DFT results

Compound  Symmetry  System  Functional  Remark  Result  measured
CuIn3Te5  Fdd2  -  r2SCAN+rVV10  -  density ρ 5.85 g/cm³; E_hull (compound itself excluded from the hull) -1 meV/atom; cohesive energy 3.12 eV per atom  CuIn3Te5 (sphalerite, F-43m): density 5.94 g/cm³ (experimental, not X-ray)
MgAlPO  Pna21  -  r2SCAN+rVV10  -  volume per atom 16 Å³/atom  -
Tb6CrSbTe  P-6  -  DFT (r2SCAN)  -  shear modulus 30 GPa; Young's modulus 76 GPa  -
LaPd3  P63/mmc  -  DFT (r2SCAN)  -  density ρ 10.12 g/cm³; E_hull (compound itself excluded from the hull) 45 meV/atom; cohesive energy 4.83 eV per atom; N(E_F) 0.29 per eV per atom  -
AgCuPtS2  P-4m2  -  r2SCAN+rVV10  -  enthalpy of formation -0.3 eV per atom  -
NaAl(CO3)(OH)2  Imma  -  DFT (r2SCAN)  -  density ρ 2.45 g/cm³; E_hull (compound itself excluded from the hull) -11 meV/atom; cohesive energy 5.09 eV per atom  density 2.46 g/cm³ (dawsonite, calculated from X-ray cell)
Fe2AlVO6  R3  -  r2SCAN+U  -  density ρ 4.88 g/cm³; E_hull (compound itself excluded from the hull) 25 meV/atom  -
CuInAlTe4  P21/m  -  r2SCAN+rVV10  -  volume per atom 30 Å³/atom  -
Ag3(HSeO4)(SeO4)  P1  -  hybrid DFT (HSE06)  -  computed E_g 2.6 eV  -
Mn2Au3Si  P21/m  -  DFT (r2SCAN)  -  volume per atom 17 Å³/atom  -
SrNb  P-3m1  -  DFT (r2SCAN)  -  enthalpy of formation 0.0 eV per atom  -
Sc2Ge5  P-4m2  -  DFT (r2SCAN)  -  density ρ 5.62 g/cm³; E_hull (compound itself excluded from the hull) 166 meV/atom; cohesive energy 4.27 eV per atom; N(E_F) 0.43 per eV per atom  -
Ti3Nb2Mn7  P-3m1  double counting: fixed, bands: r2scan, kelvin: 600  r2SCAN+DMFT at 600 K with a fixed double counting  -  share of the density of states projected onto magnetic ions at the poorer gap edge in dynamical mean-field theory (0 if there is no gap or a wide band sets it) 0.00 %  -
Sr2CrRuO6  P63mc  -  DFT (r2SCAN)  -  net magnetization 0.0 μ_B/atom  -
La4AsO2  P1  -  r2SCAN+rVV10  -  volume per atom 24 Å³/atom  -
LiNiPO4  Cc  -  r2SCAN+U  -  enthalpy of formation -2.2 eV per atom  -
ScTh2N3Se  R3m  -  hybrid DFT (HSE06)  -  computed E_g^dir 2.63 eV  -
Ti3Nb2Mn6Al  P-3m1  -  linear response in PBEsol  -  dimensionless e-ph coupling constant 0.66  -
Ti2IrO6  P21/c  -  r2SCAN+U  -  largest local moment 0.27 Bohr magnetons; net magnetization 0.00 T; Fermi-level spin polarization magnitude 0.00 %; energy change from FM to the most stable non-FM ordering -6 meV per magnetic atom  -
ZnFe4SiO8  Imm2  -  r2SCAN+U  -  computed E_g^dir 0.69 eV  -
VOF  Pna21  -  r2SCAN+U  -  enthalpy of formation -2.8 eV per atom  -
K2Ti5Te8  P2/m  double counting: fixed, bands: r2scan, kelvin: 600  r2SCAN+DMFT at 600 K with a fixed double counting  -  share of the density of states projected onto magnetic ions at the poorer gap edge in dynamical mean-field theory (0 if there is no gap or a wide band sets it) 0.00 %  -
YBi2SbTe6  C2/m  -  r2SCAN+rVV10  -  volume per atom 35 Å³/atom  -
Ti3OsIr  Cmcm  -  DFT (r2SCAN)  -  density ρ 11.67 g/cm³; E_hull (compound itself excluded from the hull) 17 meV/atom; cohesive energy 6.63 eV per atom; N(E_F) 0.35 per eV per atom  -
IrSbTe3  Pc  treated as non-magnetic  r2SCAN+rVV10  -  enthalpy of formation -0.2 eV per atom  -
Pd3S2  R32  -  PBEsol+DMFT at 600 K with a fixed double counting  -  share of the density of states projected onto magnetic ions at the poorer gap edge in dynamical mean-field theory (0 if there is no gap or a wide band sets it) 0.00 %  -
Al2MoTe4  P422  -  r2SCAN+rVV10  -  net magnetization 0.0 μ_B/atom  -
FeOBr  Pca21  -  r2SCAN+U  -  largest local moment 3.71 Bohr magnetons; net magnetization 0.00 T; energy change from FM to the most stable non-FM ordering -189 meV per magnetic atom  -
Ru3IrO8  Immm  -  DFT (r2SCAN)  -  bulk modulus 265 GPa  -
D88 V5Si3  -  -  DFT (r2SCAN)  -  volume per atom 13 Å³/atom  V5Si3 (I4/mcm): volume 13.21 Å³/atom (diffraction)
Sr5Fe3F19  Cc  -  r2SCAN+U  the magnetic order is undecided  net magnetization 0.0 μ_B/atom  -
SrCa2In2N4  P21/m  -  DFT (r2SCAN)  -  net magnetization 0.0 μ_B/atom  -